Formula & Symmetry & Case & Theory & Remark & Result & measured \\
\hline
monoclinic Ba2Ni2Cd & C2/c & - & PBE & - & E_form -0.05 eV atom⁻¹ & - \\
tetragonal ordered Hg0.5Cd0.5Te & P-4m2 & - & PBE & - & volume per atom 36.3 Å³ per atom & - \\
trigonal GeSn2C3 & P3m1 & - & rev-vdW-DF2 & - & near-Fermi-level density of states (DOS, window half-width ≈ 0.2 eV) 0.205 states/eV per atom & - \\
orthorhombic ordered Ta0.5Nb0.5C & Imm2 & - & PBEsol & without LO-TO splitting & highest optical phonon frequency at Γ 556 cm-1 & - \\
SnZnO2 & P4mm & at 0.5 GPa & PBE+D3(BJ) & - & volume per atom 16.6 Å³ per atom & - \\
trigonal ordered In0.5Ga0.5N & P3m1 & - & HSE06 & - & calculated E_g 1.56 eV & In0.5Ga0.5N (alloy, wurtzite, P63mc): band gap = 1.75 eV (film, 295 K, optical absorption) \\
SnO2 & P1 & - & PBE+D3(BJ) & - & calculated smallest direct gap 2.421 eV & SnO2 (rutile, P42/mnm): band gap = 3.8 eV (powder, UV-vis-NIR diffuse reflectance) \\
w-AlN & - & at 9 GPa & r2SCAN+D4 & - & static relative permittivity 7.8 & AlN (2H, P63mc) at ambient pressure: static permittivity = 8.5 \\